Task: estimate the HSE result for In$_2$Ga$_2$AlAs$_5$ (space group I$\bar{4}$m2) (-1.6% isotropic strain within the (001) plane).
Answer: cell parameter a 4.064 Å, cell length c 29.80 Å, mass density 5.200 g/cm^3, mean nearest-neighbor separation 2.492 Å, distance from gallium to the closest atom in its first coordination shell 2.465 Å and d$_{max}$ from Ga to its first coordination shell 2.473 Å

Task: estimate the vdW-DF-cx result for Ta$_2$CoP (space group Amm2).
Answer: mean atomic volume 14.1 Å3/atom

Q: What does r²SCAN give for HfNiSi (space group I4/mmm)?
A: The theoretical energy band gap is 0.00 eV.

Q: What does r²SCAN give for ScPdSi (space group P63/mmc) (remark: doubtful)?
A: The average DOS within approximately ±0.2 eV of the Fermi level is 0.485 states/eV per atom.

Q: What does SevenNet-l3i5 (machine-learned potential) give for Lu$_2$In$_2$S (space group R$\bar{3}$m)?
A: The min. optical phonon freq. at Γ (imag. as negative) is 39.83 cm-1.

Task: estimate the LDA result for Hf3Pt2SSe9 (space group P3m1).
Answer: mean atomic volume 21.8 Å3/atom

Task: estimate the r²SCAN result for Zr$_2$Ti$_2$SnSb (space group I4mm) (constrained to the Zr$_2$Ti$_2$BiSb lattice) (remark: without LO-TO splitting).
Answer: highest optical phonon frequency at Γ 288 cm-1

Q: What does r²SCAN give for yttrium orthotantalate (space group I4$_1$/amd)?
A: The theoretical energy band gap is 5.03 eV.
When YTaO4 (phase not stated) is measured, the optical gap is 5.0 eV (luminescence excitation spectrum).

Q: What does MACE-MPA-0+D3(BJ) (machine-learned potential) give for InBPSb (space group R3m)?
A: The heat of formation is 0.13 eV per atom.

Q: What does r2SCAN+D3(BJ) give for 2H-tin(IV) sulfide (space group P$\bar{3}$m1) (uniaxially strained by -2% along [1$\bar{1}$00])?
A: The min. optical phonon freq. at Γ (imag. as negative) is 205.4 cm-1, the orientation-averaged phonon thermal conductivity at 300 K is 12.51 W m⁻¹ K⁻¹, the lattice thermal conductivity κ$_⊥$ (normal to c) at 300 K is 17.52 W m⁻¹ K⁻¹, the κ$_{ph}$ ∥ c at 300 K is 2.488 W m⁻¹ K⁻¹ and the mean κ$_{lat}$ of the monoisotopic crystal at T = 300 K is 12.81 W m⁻¹ K⁻¹.
In experiments on SnS2 (P-3m1), the thermal conductivity is 3.45 W/(m K) (nanostructure, 16 nm, in the basal plane, 295 K, microfabricated thermoelectric measurement platform).

Q: What does HSE give for Y$_2$PtGa (space group Amm2)?
A: The mean atomic volume is 22.9 Å3/atom.

Q: What does r2SCAN+D3(BJ) give for BiSbSe$_3$ (space group Pmn2$_1$)?
A: The effective mass of electrons is 0.34 m_e.

Q: What does LDA give for RbCs5P2 (space group P3m1) (remark: doubtful: it includes the strain energy of another functional's geometry)?
A: The heat of formation is -0.24 eV per atom.

Q: What does AM05+U give for CdMg$_3$S$_2$Te$_2$ (space group Pm)?
A: The effective mass of electrons is 0.19 m_e.

Q: What does HSE06+BSE give for γ′-gallium(II) selenide (space group R$\bar{3}$m) (-4.5% equibiaxial strain in (0001), other strain components zero)?
A: The BSE refractive index at 589 nm is 3.017.
As measured, unstrained GaSe (phase not stated) has a refractive index of 2.6 (mid-infrared).

Q: What does LAK give for PbSnTeSe (space group P2$_1$/m) (remark: doubtful: it includes the strain energy of another functional's geometry)?
A: The heat of formation is -0.38 eV per atom.

Task: estimate the GGA-PBEsol result for LaTeCl (space group Pnma).
Answer: theoretical min. direct gap 0.700 eV

Task: estimate the RPA@r2SCAN result for strontium disulfide (space group Immm).
Answer: heat of formation -1.69 eV per atom

Task: estimate the PET-OMat-S (machine-learned potential) result for NaHTe (space group P2$_1$/m) (remark: without LO-TO splitting).
Answer: highest optical phonon frequency at Γ 1967 cm-1

Task: estimate the r²SCAN result for In$_4$N$_2$PAs (space group I$\bar{4}$).
Answer: min. optical phonon freq. at Γ (imag. as negative) 73.47 cm-1

Task: estimate the r2SCAN+D3(BJ) result for Ga2Te4S (space group C2/m).
Answer: effective mass of electrons 0.35 m_e

Q: What does r2SCAN+rVV10 give for ordered ScSe$_{0.5}$Te$_{0.5}$ (space group P6$_3$/mmc)?
A: The average DOS within approximately ±0.2 eV of the Fermi level is 0.563 states/eV per atom.

Q: What does SCAN0 give for B$_3$N$_2$Sb (space group R32)?
A: The theoretical min. direct gap is 2.550 eV.

Q: What does HSE give for Cu2AgSn2 (space group P-3m1)?
A: The theoretical energy band gap is 0.00 eV.

Q: What does GGA-PBEsol give for FrLuS$_2$ (space group P6$_3$/mmc)?
A: The hole effective mass m$_h$* harmonically averaged over directions is 0.512 m_e, the G$_{VRH}$ is 28.79 GPa, the E$_{Hill}$ is 71.88 GPa, the elastic modulus C$_{11}$ is 84.22 GPa and the elastic modulus C$_{12}$ is 27.33 GPa.

Q: What does GGA-PBEsol give for PbSbNO$_2$ (space group Ima2)?
A: The heat of formation is -0.58 eV per atom.

Task: estimate the r²SCAN result for iron digermanide (space group P4$_2$/mnm).
Answer: cell parameter a 5.797 Å, cell length c 2.928 Å, mass density 6.788 g/cm^3 and mean nearest-neighbor separation 2.300 Å
In experiments on FeGe2 (tetragonal, I4/mcm), the density is 7.7 g/cm³.

Q: What does r²SCAN give for KLaTi$_2$O$_6$ (space group C2/m)?
A: The static relative permittivity is 16.9.

Q: What does r²SCAN give for AlSc$_3$GaN$_5$ (space group R3m)?
A: The effective mass of electrons is 0.38 m_e.

Task: estimate the GGA-PBEsol result for Mg$_2$PbSnS$_4$ (space group P2/m).
Answer: bulk modulus K 68 GPa

Task: estimate the r²SCAN result for monoclinic Na2ZnGeS3Te (space group Cm) (constrained to the Ag2ZnGeS3Te lattice) (remark: without LO-TO splitting).
Answer: highest optical phonon frequency at Γ 399 cm-1

Q: What does HSE12s+SOC give for MoPt (space group P2$_1$/m)?
A: The average DOS within approximately ±0.2 eV of the Fermi level is 0.642 states/eV per atom.